Calculated properties

At the PBE level, TiZrB4 (Immm, orthorhombic) shows a density of 5.314 g/cm³, a mean distance to the nearest neighbour of 2.014 Å, a lattice constant a of 3.107 Å, a lattice constant b of 5.378 Å, a lattice constant c of 6.821 Å and a mean distance from Ti to its 12 nearest neighbours of 2.471 Å.
At the PBEsol level, Fe3NiAsP (Pmn21) shows a density of 8.163 g/cm³, a mean distance to the nearest neighbour of 2.224 Å, a lattice constant a of 3.560 Å, a lattice constant b of 5.720 Å, a lattice constant c of 6.636 Å and a mean distance from P to its 9 nearest neighbours of 2.327 Å.
According to PBEsol, Ag2Au3Pt5 (P1, triclinic) has a density of 18.68 g/cm³, a mean distance to the nearest neighbour of 2.775 Å, a lattice constant a of 4.912 Å, a lattice constant b of 5.603 Å, a lattice constant c of 6.326 Å and a mean distance from Au to its 12 nearest neighbours of 2.822 Å.
At the r2SCAN level, Zr2Hf4C5N (Cm, monoclinic) shows a density of 10.74 g/cm³, a mean distance to the nearest neighbour of 2.300 Å, a lattice constant a of 10.88 Å, a lattice constant b of 3.283 Å, a lattice constant c of 9.289 Å and a β of the conventional cell of 115.2 °.
According to PBEsol, Au2Cs2I5Cl (I4mm, tetragonal) has a density of 5.774 g/cm³, a mean distance to the nearest neighbour of 2.893 Å, a lattice constant a of 8.140 Å, a lattice constant c of 11.54 Å, a mean distance from Cl to its nearest neighbour of 2.352 Å and a mean distance from I to its nearest neighbour of 2.676 Å.
At the PBEsol level, GaB2Al3As6 (P31m, trigonal) shows a density of 4.418 g/cm³, a mean distance to the nearest neighbour of 2.235 Å, a lattice constant a of 6.531 Å, a lattice constant c of 6.326 Å, a mean distance from Ga to its 4 nearest neighbours of 2.530 Å and a mean distance from B to its 4 nearest neighbours of 2.147 Å.
At the PBE level, Al3GaPAs3 (Amm2, orthorhombic) shows a density of 3.688 g/cm³, a mean distance to the nearest neighbour of 2.440 Å, a lattice constant a of 4.017 Å, a lattice constant b of 8.031 Å, a lattice constant c of 11.34 Å and a mean distance from As to its 4 nearest neighbours of 2.473 Å.
According to r2SCAN, NbTa2Ge6 (C222, orthorhombic) has a density of 10.23 g/cm³, a mean distance to the nearest neighbour of 2.661 Å, a lattice constant a of 4.973 Å, a lattice constant b of 8.613 Å, a lattice constant c of 6.753 Å and a mean distance from Ta to its 10 nearest neighbours of 2.794 Å.
According to PBEsol, MgCdHgZnS4 (P3) has a density of 4.803 g/cm³, a mean distance to the nearest neighbour of 2.424 Å, a lattice constant a of 6.943 Å, a lattice constant c of 13.19 Å, a mean distance from Cd to its 4 nearest neighbours of 2.502 Å and a mean distance from Hg to its 4 nearest neighbours of 2.526 Å.
At the PBE level, HfGeSi4N8 (I-4, tetragonal) shows a density of 5.141 g/cm³, a mean distance to the nearest neighbour of 1.778 Å, a lattice constant a of 6.778 Å, a lattice constant c of 6.686 Å, a mean distance from Ge to its 4 nearest neighbours of 1.915 Å and a mean distance from Hf to its 4 nearest neighbours of 2.018 Å.
According to PBE, Li12Cl9IBr2 (C2/m, monoclinic) has a density of 2.571 g/cm³, a mean distance to the nearest neighbour of 2.578 Å, a lattice constant a of 6.493 Å, a lattice constant b of 11.25 Å, a lattice constant c of 12.38 Å and a β of the conventional cell of 100.1 °.
At the PBE level, Ga2Al6P7Sb (Cm, monoclinic) shows a density of 3.036 g/cm³, a mean distance to the nearest neighbour of 2.398 Å, a lattice constant a of 26.84 Å, a lattice constant b of 3.947 Å, a lattice constant c of 6.831 Å and a β of the conventional cell of 104.7 °.
According to PBEsol, GaIn2AlO6 (R3, rhombohedral) has a density of 6.454 g/cm³, a mean distance to the nearest neighbour of 1.976 Å, a lattice constant a of 5.232 Å, a lattice constant c of 13.75 Å, a mean distance from In to its 6 nearest neighbours of 2.180 Å and a mean distance from Al to its 6 nearest neighbours of 1.949 Å.
According to r2SCAN, Al12Zr3Hf (Amm2, orthorhombic) has a density of 4.709 g/cm³, a mean distance to the nearest neighbour of 2.822 Å, a lattice constant a of 5.650 Å, a lattice constant b of 5.651 Å, a lattice constant c of 17.14 Å and a mean distance from Zr to its 12 nearest neighbours of 2.898 Å.
According to PBEsol, GaAlIn2AsSb3 (Amm2, orthorhombic) has a density of 5.275 g/cm³, a mean distance to the nearest neighbour of 2.631 Å, a lattice constant a of 4.389 Å, a lattice constant b of 8.829 Å, a lattice constant c of 12.45 Å and a mean distance from Ga to its 4 nearest neighbours of 2.629 Å.
At the PBE level, MoVTaTiSi8 (Pmm2, orthorhombic) shows a density of 5.832 g/cm³, a mean distance to the nearest neighbour of 2.498 Å, a lattice constant a of 3.495 Å, a lattice constant b of 3.557 Å, a lattice constant c of 13.75 Å and a mean distance from Ta to its 8 nearest neighbours of 2.643 Å.
According to PBEsol, NaLiV2O6 (C2/c) has a density of 2.808 g/cm³, a mean distance to the nearest neighbour of 1.781 Å, a lattice constant a of 10.01 Å, a lattice constant b of 10.04 Å, a lattice constant c of 5.778 Å and a β of the conventional cell of 111.9 °. Experiment gives NaLiV2O6 (C2/c) a = 10.187, b = 9.074, c = 5.84 Å (on the paper's own axes).
At the PBEsol level, In2AlGaS6 (R3) shows a density of 4.371 g/cm³, a mean distance to the nearest neighbour of 2.448 Å, a lattice constant a of 6.342 Å, a lattice constant c of 16.97 Å, a mean distance from Ga to its 6 nearest neighbours of 2.487 Å and a mean distance from Al to its 6 nearest neighbours of 2.432 Å.
According to r2SCAN, Ni2Co6Si3Ge (Pm, monoclinic) has a density of 8.100 g/cm³, a mean distance to the nearest neighbour of 2.310 Å, a lattice constant a of 4.895 Å, a lattice constant b of 3.729 Å, a lattice constant c of 7.054 Å and a β of the conventional cell of 90.91 °.
According to PBEsol, SnKCsCl6 (F-43m, cubic) has a density of 3.188 g/cm³, a mean distance to the nearest neighbour of 2.702 Å, a lattice constant a of 10.16 Å, a mean distance from Cs to its 12 nearest neighbours of 3.593 Å and a mean distance from K to its 12 nearest neighbours of 3.593 Å.
At the PBEsol level, BiSbRuFeO6 (R3) shows a density of 8.060 g/cm³, a mean distance to the nearest neighbour of 2.059 Å, a lattice constant a of 5.585 Å, a lattice constant c of 13.35 Å, a mean distance from Bi to its 6 nearest neighbours of 2.375 Å and a mean distance from Sb to its 6 nearest neighbours of 2.288 Å.
At the r2SCAN+D3(BJ) level, AlIn5Ga2Te3Se5 (Pm) shows a density of 5.214 g/cm³, a mean distance to the nearest neighbour of 2.607 Å, a lattice constant a of 7.005 Å, a lattice constant b of 4.033 Å, a lattice constant c of 17.11 Å and a β of the conventional cell of 90.28 °.
According to PBE, MgZnSi2O6 (R3) has a density of 4.364 g/cm³, a mean distance to the nearest neighbour of 1.832 Å, a lattice constant a of 4.792 Å, a lattice constant c of 13.88 Å and a mean distance from Si to its 6 nearest neighbours of 1.812 Å.
At the r2SCAN level, GaInP2 (Amm2, orthorhombic) shows a density of 4.474 g/cm³, a mean distance to the nearest neighbour of 2.417 Å, a lattice constant a of 4.006 Å, a lattice constant b of 16.06 Å, a lattice constant c of 11.38 Å and a mean distance from P to its 4 nearest neighbours of 2.461 Å.